C8O4Te2 (space group Pnnm), +1% biaxial strain in the (001) plane / r2SCAN+D3(BJ) / atomic volume: 16.4 A^3/atom
tetragonal B$_{2}$GaAl$_{2}$N$_{5}$ (space group No. 119) / PET-OMat-S+D3(BJ) (machine-learned potential) / atomic volume: 8.6 A^3/atom
hexagonal Ga$_{4}$SbAs$_{3}$ (space group No. 186) / PET-OMat-S+D3(BJ) (machine-learned potential) / atomic volume: 24.3 A^3/atom
FeRuPt4Ni4 (space group P4mm), +0.75% biaxial strain in the (110) plane / GGA-PBEsol / atomic volume: 12.8 A^3/atom
monoclinic Sn$_{4}$Ni$_{3}$ (space group No. 12), -1.2% strain applied along the [100] axis / GGA-PBEsol / atomic volume: 17.4 A^3/atom; vs expt.: unstrained Sn4Ni3 (C2/m): volume 17.86 Å³/atom (diffraction)
monoclinic TlSeS (space group No. 14), at a pressure of 1.5 GPa / MACE-MPA-0+D3(BJ) (machine-learned potential) / atomic volume: 26.5 A^3/atom
CrRh2Ni9 (space group P4/mmm) / SevenNet-l3i5 (machine-learned potential) / atomic volume: 11.5 A^3/atom
Ta2Te8ICl (space group C2) / r2SCAN+D3(BJ) / atomic volume: 31.0 A^3/atom
B2 CoGa (space group Pm-3m), -1.5% biaxial strain in the (111) plane / PET-OMat-S (machine-learned potential) / atomic volume: 11.8 A^3/atom; vs expt.: unstrained CoGa (Pm-3m): volume 11.98 Å³/atom (diffraction)
GaAlSb2 (space group P3m1) / GGA-PBEsol / atomic volume: 28.8 A^3/atom
Cu2HgSiSe2Te2 (space group Fmm2) / PET-MAD-S 1.6 (machine-learned potential) / atomic volume: 25.3 A^3/atom
rhombohedral Zn$_{2}$Zr$_{5}$C$_{3}$ (space group No. 166) / HSE06 / atomic volume: 16.4 A^3/atom
rhombohedral CdNaI$_{3}$ (space group No. 148) / LDA / atomic volume: 33.6 A^3/atom
monoclinic RuPbO$_{3}$ (space group No. 11), at a pressure of 6 GPa / MACE-MPA-0+D3(BJ) (machine-learned potential) / atomic volume: 12.6 A^3/atom
orthorhombic Zn$_{5}$Mg$_{2}$O$_{7}$ (space group No. 44), Imm2 atomic arrangement with 48% mixed pairs / vdW-DF / atomic volume: 12.8 A^3/atom
tetragonal BiU$_{2}$N$_{2}$ (space group No. 139), (001) in-plane biaxial strain of +0.8% / MACE-MPA-0 (machine-learned potential) / atomic volume: 19.2 A^3/atom; vs expt.: unstrained BiU2N2 (I4/mmm): volume 19.37 Å³/atom (diffraction)
Al2F3 (space group C2/m) / PET-MAD-S 1.6 (machine-learned potential) / atomic volume: 17.5 A^3/atom
orthorhombic Zn$_{6}$Co$_{3}$Ta$_{2}$Hf (space group No. 35) / GGA-PBEsol / atomic volume: 13.9 A^3/atom
monoclinic VBiSe$_{4}$ (space group No. 12) / rev-vdW-DF2 / atomic volume: 24.1 A^3/atom
orthorhombic In$_{2}$La$_{2}$ZnMg (space group No. 71) / GGA-PBEsol / atomic volume: 26.5 A^3/atom
lithium niobate-type TiMgO$_{3}$, +1.5% strain applied along the [1$\bar{1}$00] axis / rigid-ion Morse (force field) / atomic volume: 10.4 A^3/atom; vs expt.: unstrained TiMgO3 (R-3): volume 10.25 Å³/atom (diffraction)
orthorhombic Pd$_{2}$MgSi$_{2}$ (space group No. 63) / GGA-PBEsol / atomic volume: 16.2 A^3/atom
orthorhombic InAuSr (space group No. 62), (001) in-plane biaxial strain of +1.5% / GGA-PBEsol / atomic volume: 25.8 A^3/atom
rhombohedral C$_{4}$Cl$_{3}$CoO$_{4}$Ge (space group No. 146), at a pressure of 0.5 GPa / r2SCAN+D3(BJ) / atomic volume: 18.2 A^3/atom
Mg2Cd2HgTe5 (space group Cm), -2% biaxial strain in the (001) plane / GGA-PBEsol / atomic volume: 33.4 A^3/atom
cubic Ni$_{3}$Ti$_{5}$ (space group No. 229) / HSE06 / atomic volume: 13.9 A^3/atom
IrRu6 (space group R-3m) / GGA-PBEsol / atomic volume: 13.5 A^3/atom
monoclinic Ba$_{2}$C$_{2}$Cl (space group No. 15) / r²SCAN / atomic volume: 26.5 A^3/atom
monoclinic Sc$_{5}$GeSeS$_{4}$ (space group No. 12), (010) in-plane biaxial strain of +3.6% / MACE-MPA-0 (machine-learned potential) / atomic volume: 21.5 A^3/atom
monoclinic Bi2AlS4I (space group C2/m) / GGA-PBEsol / atomic volume: 25.4 A^3/atom
trigonal Al$_{3}$Ga$_{2}$InAs$_{6}$ (space group No. 156), -0.8% strain applied along the [11$\bar{2}$0] axis / r²SCAN / atomic volume: 23.6 A^3/atom
Mn4C (space group Pm-3m) / r2SCAN+rVV10 / atomic volume: 12.1 A^3/atom